Simulation summary

Task: estimate the r²SCAN result for ThMnSiO (P4/nmm).
Answer: heat of formation -1.89 eV per atom

Q: What does r²SCAN give for MnFe₆PtN₂ (P4/mmm, #123)?
A: The average volume per atom is 11.3 Å^3/atom.

Task: estimate the HSE06 result for LiCa4Sb3O (I4/mcm).
Answer: calculated direct gap Eg^dir 1.23 eV

As measured, BaAl(BO3)F2 (P-62c) has an optical gap of 7.52 eV (UV absorption edge).
Task: estimate the HSE06 result for BaAl(BO₃)F₂ (P6̄2c, #190).
Answer: calculated direct gap Eg^dir 8.40 eV

Q: What does r²SCAN give for Co₅Si₂ (C2/m, #12)?
A: The magnetization M is 0.99 Bohr magnetons per atom.

Q: What does r²SCAN give for Li₂ThO₃ (C2/c, #15)?
A: The heat of formation is -2.90 eV per atom.

In experiments on CoBr2 (P-3m1), the formation enthalpy is -52.8 kcal/mol (298 K).
Q: What does r²SCAN give for CoBr₂ (P3̄m1, #164)?
A: The heat of formation is -0.64 eV per atom.

When Mn2NiSn (alloy, Fm-3m) is measured, the saturation moment per atom is 0.7 μB (3 K, SQUID M(H) extrapolated from 7 T to zero field).
Q: What does r²SCAN give for inverse Heusler Mn₂NiSn?
A: The magnetization M is 0.08 Bohr magnetons per atom.

Task: estimate the PBEsol+DMFT at 600 K result for LaCoMnO6 (P312) (double counting: following, kelvin: 600).
Answer: DMFT magnetic-ion character of the band-edge states (lesser of the two edge values, 0 if there is no gap or a broad band defines it) 69 %

Task: estimate the r²SCAN result for Ruddlesden-Popper Ba2ZrO4 (I4/mmm).
Answer: calculated electronic band gap 3.62 eV

Measurements on FeF3 (D0_12, R-3c) find a density of 3.52 g/cm³.
Q: What does r²SCAN+U give for FeF3 (P-62c)?
A: The density is 3.90 g/cc and the energy relative to the most stable decomposition products is 121 meV/atom.

Q: What does r²SCAN give for MnNiZn (P4mm, #99)?
A: The density is 7.79 g/cc, the energy relative to the most stable decomposition products is 19 meV/atom, the energy of cohesion is 3.33 eV per atom and the DOS(EF) is 0.26 per eV per atom.

Q: What does r²SCAN give for BaSrAl₂O₅ (P4/mmm, #123)?
A: The heat of formation is -3.11 eV per atom.

Q: What does r²SCAN+U give for rutile FeF₂?
A: The MCIA on the nickel (111) substrate for mismatch up to 2% is 199 Å² and the ε_misfit on Ni(111) (best simple lattice match) is 9.4 %.

Task: estimate the r²SCAN result for SrZn(CO₃)₂ (I4̄2d, #122).
Answer: heat of formation -1.90 eV per atom

Task: estimate the HSE06 result for Li₂SrF₄ (I422, #97).
Answer: calculated direct gap Eg^dir 9.31 eV